Calculated properties

crystal, space group, experimental value, functional, result
SnP2S6, R3, -, r²SCANh, cell volume per atom 23.9 A^3/atom
orpiment (As2S3), P21/c, "band gap 2.6 eV (orpiment, approximate)", HSE06+D3, computed band gap 2.51 eV
CsCl-type ScPd, -, a = 3.283 Å (experimental lattice constant quoted from earlier work), PBE+D3, a 3.267 angstrom
crednerite CuMnO2, -, -, B3LYP, polycrystalline shear modulus G 45.9 GPa; E_iso 120 GPa; ν (polycrystalline) 0.309; elastic tensor component C11 93.7 GPa; elastic tensor component C12 47.9 GPa; elastic tensor component C13 55.8 GPa